First-principles data

PET-MAD-S 1.6 (machine-learned potential) predicts that Al2In2NAs3 (Amm2) has an atomic volume of 22 Å3/atom.
r2SCAN+D3(BJ) predicts that Bi6Te3S5 (Cm) has an atomic volume of 29 Å3/atom.
PET-OMAD-S (machine-learned potential) gives Al3SbAs2 (Imm2) an atomic volume of 25 Å3/atom.
DFT (PBEsol) predicts that AuAg3 (Cmcm) has an atomic volume of 17 Å3/atom.
PET-MAD-S 1.6 (machine-learned potential) gives La3Cu (Imm2) an atomic volume of 29 Å3/atom.
MS-PBEl gives NiCoMo2Ti4 (I4/mmm) an atomic volume of 15 Å3/atom.
DFT (r2SCAN) predicts that Hg3SSe2 (Cmc21) has an atomic volume of 28 Å3/atom.
DFT (r2SCAN) predicts that Hf2N (P-3m1) has an atomic volume of 15 Å3/atom.
DFT (r2SCAN) predicts that V3Mn2Al2 (R-3m) (remark: doubtful) has an atomic volume of 13 Å3/atom.
DFT (LDA) gives Nb2Sr3O8 (R-3m) an atomic volume of 15 Å3/atom.
DFT (r2SCAN) gives Sn2SrTe3 (P-3m1) an atomic volume of 34 Å3/atom.
PET-MAD-S 1.6 (machine-learned potential) gives SnGa6 (P4/nbm) (remark: doubtful: it relaxed to a cell whose proportions differ from the given one's by over 8%) an atomic volume of 20 Å3/atom.
HISS gives ZnCd5O6 (C2/m) an atomic volume of 12 Å3/atom.
PET-OMat-S (machine-learned potential) gives AlPtW6 (Pm-3) an atomic volume of 16 Å3/atom.
N12 gives GaAlAu2Zr2 (P-4m2) an atomic volume of 20 Å3/atom.
PET-OMat-S (machine-learned potential) predicts that GaAlAg2Cl2Br6 (P1) has an atomic volume of 36 Å3/atom.
MACE-MPA-0 (machine-learned potential) predicts that Tl3PO4 (P63) has an atomic volume of 22 Å3/atom.
MACE-MPA-0+D3(BJ) (machine-learned potential) gives SnGe2SiS8 (P-4) an atomic volume of 24 Å3/atom.
DFT (PBEsol) predicts that Mg2GeSiO6 (P21/c) has an atomic volume of 9 Å3/atom.
DFT (PBEsol) predicts that CdAl4SbAsP2Se (Pm) has an atomic volume of 24 Å3/atom.
DFT (r2SCAN) gives Ni2TiHf2 (Immm) an atomic volume of 16 Å3/atom.
DFT (r2SCAN) gives AuSbTe (C2/m) an atomic volume of 28 Å3/atom.
GFN1-xTB (tight binding) gives WNb2TaS8 (Pmm2) an atomic volume of 17 Å3/atom.
MACE-MPA-0 (machine-learned potential) predicts that ScSeS (P21) has an atomic volume of 21 Å3/atom.
hybrid DFT (HSE06) gives Hf6YLa7 (Amm2) an atomic volume of 30 Å3/atom.
PET-OMat-S (machine-learned potential) predicts that HgIn4Se3 (Pmn21) has an atomic volume of 35 Å3/atom.
DFT (PBEsol) gives MgBa2S2Br2 (Fmmm) an atomic volume of 28 Å3/atom.
MACE-MPA-0+D3(BJ) (machine-learned potential) gives MgZn3Bi2Sb2N8 (P1) (remark: doubtful: it relaxed to a cell whose proportions differ from the given one's by over 8%) an atomic volume of 15 Å3/atom.
In the lab, YbAu2 (I4/mmm) shows a volume of 19.53 Å³/atom (diffraction). PET-OMat-S (machine-learned potential) predicts that YbAu2 (I4/mmm) has an atomic volume of 20 Å3/atom.
DFT (r2SCAN) gives Ni2Cu2Al2In (Amm2) an atomic volume of 13 Å3/atom.
DFT (r2SCAN) predicts that NiFe5Hf6 (Immm) has an atomic volume of 15 Å3/atom.
DFT (PBEsol) gives SrIrCuZn (R3m) an atomic volume of 21 Å3/atom.